Simulation summary

| compound | symmetry | case | functional | result | expt. |
|---|---|---|---|---|---|
| HfVCo4 | F-43m, no. 216 | scandium-for-hafnium substitution, 1/4 substitution | GGA-PBEsol | cell parameter a 6.608 Å; average distance from the dopant site to its 16 nearest neighbors 2.769 Å; change in average atomic volume -0.195 % | - |
| TiMoSn | I4/mmm, no. 139 | - | r²SCAN | cell parameter a 3.167 Å; lattice parameter c 22.77 Å | - |
| Hf2Ti3Si4 | P21/c | Al substituting for Si (next to 3 Hf, 1 Si and 5 Ti), 12.5% Al | r²SCAN | cell parameter a 6.797 Å; unit-cell parameter b 6.826 Å; lattice parameter c 6.627 Å; average distance from the dopant site to its 9 nearest neighbors 2.687 Å; change in average atomic volume 1.448 % | - |
| orthorhombic Pd2Sn | - | - | r²SCAN | cell parameter a 5.703 Å; unit-cell parameter b 4.338 Å; lattice parameter c 8.151 Å | a = 5.662 Å (X-ray diffraction, on the paper's own axes) |